Calculated properties

When Mg3ZnO4 (Cmmm) (+2% biaxial strain in the (001) plane) is calculated with DFT-r2SCAN, the a is 6.078 Å, the cell parameter along the b axis is 8.599 Å, the unit-cell edge length c is 2.956 Å, the theoretical density is 4.349 g/cm3, the mean NN distance is 2.114 Å and the shortest O–neighbor distance in the first coordination shell is 2.098 Å.
In the lab, Mg2Y (P63/mmc) shows a volume of 25.65 Å³/atom (diffraction). When Mg2Y (Fd-3m) is calculated with rev-vdW-DF2+U, the average volume per atom is 25.5 Å³ per atom.